First-principles data

r2SCAN+rVV10 predicts that MgZnTe2 [Pmn21] has a calculated VBM–CBM gap of 2.3 eV.

In the lab, Ag2S (P21/c) shows a band gap of 1.1 eV (approximate value). HSE gives Ag2S [Cmcm] a calculated VBM–CBM gap of 1.9 eV.

DD-RSH-CAM with spin-orbit coupling predicts that BiLa3Se6 [Pnnm] has a calculated VBM–CBM gap of 1.3 eV.

r2SCANh gives CaVO2 [R-3m] a calculated VBM–CBM gap of 3.0 eV.

Experimentally, BaTi2O5 (C2) has an optical gap of 3.4 eV (roughly, at an unstated temperature, from the optical absorption edge, on a single crystal). G0W0 with spin-orbit coupling gives BaTi2O5 [C2] a calculated VBM–CBM gap of 4.1 eV.

HSE predicts that K2PdSe2 [Immm] has a calculated VBM–CBM gap of 1.7 eV.

HSE gives Cl12Rb4SbTl [P4/mmm] a calculated VBM–CBM gap of 1.8 eV.

HSE gives ordered ZnSe0.25S0.75 [R3m] a calculated VBM–CBM gap of 2.6 eV.

QSGW gives dolomite-type B2CaO6Sn a calculated VBM–CBM gap of 8.5 eV.

HSE predicts that O64Sc15Ta16Y [C2] has a calculated VBM–CBM gap of 5.8 eV.

Measurements on CuGaS0.5Se1.5 (alloy, I-42d) find a band gap of 1.87 eV (experimental value quoted from Samanta). HSE gives Cu2Ga2SSe3 [C2] a calculated VBM–CBM gap of 1.5 eV.

HSE predicts that Ag7F48K24Ti [P-1] has a calculated VBM–CBM gap of 1.7 eV.

r2SCANh predicts that Al4Ga11P16Y [I-42m] (spin polarization neglected) has a calculated VBM–CBM gap of 2.3 eV.

HSE gives O8TiW2 [C2/c] a calculated VBM–CBM gap of 4.0 eV.

HSE gives Ga3O3(PO4) [R3m] a calculated VBM–CBM gap of 5.4 eV.

DD-RSH-CAM with spin-orbit coupling predicts that CsO8V3 [P2_1/m] has a calculated VBM–CBM gap of 5.1 eV.

DD-RSH-CAM with spin-orbit coupling gives Y2O2(O2) [C2/m] a calculated VBM–CBM gap of 7.3 eV.

r2SCAN+rVV10 predicts that Ba2S4V [Pnma] has a calculated VBM–CBM gap of 0.0 eV.

HSE predicts that Bi3SbTe6 [P2_1/m] has a calculated VBM–CBM gap of 0.9 eV.

HSE predicts that Mg3Hg12TiS16 [I-43m] has a calculated VBM–CBM gap of 0.0 eV.

HSE gives InTeTm2 [P4/mmm] (remark: 4f levels left out) a calculated VBM–CBM gap of 0.0 eV.

GW (G0W0@r2SCAN) gives S8Sb14Te13 [R-3] (start: r²SCAN) a calculated VBM–CBM gap of 0.5 eV.

HSE gives AgHf2N [Cmcm] a calculated VBM–CBM gap of 0.0 eV.

DD-r2SCANH with spin-orbit coupling gives Ba5O14Sc6 [Cmc2_1] a calculated VBM–CBM gap of 6.3 eV.

an optimally tuned hybrid with spin-orbit coupling gives Cu2HfSe3 [Cc] a calculated VBM–CBM gap of 1.7 eV.

r2SCANh predicts that As7Ca8F8GeMg8O32 [C2] has a calculated VBM–CBM gap of 1.9 eV.

GW (G0W0@r2SCAN) gives (NO2)AsF6 [C2/m] (start: r²SCAN) a calculated VBM–CBM gap of 9.6 eV.

r²SCAN gives NaPd2S3 [P-3m1] a calculated VBM–CBM gap of 0.9 eV.

GW (G0W0@r2SCAN) predicts that Ag2HgSe3SiTe [Cm] (start: r²SCAN) has a calculated VBM–CBM gap of 0.9 eV.

r²SCAN gives LaNi4Zn8 [I4/mmm] a calculated VBM–CBM gap of 0.0 eV.

r2SCAN+U predicts that Mn5O14Si4 [P-1] has a calculated VBM–CBM gap of 0.9 eV.

HSE gives N3SnY4 [P6_3/mmc] a calculated VBM–CBM gap of 0.0 eV.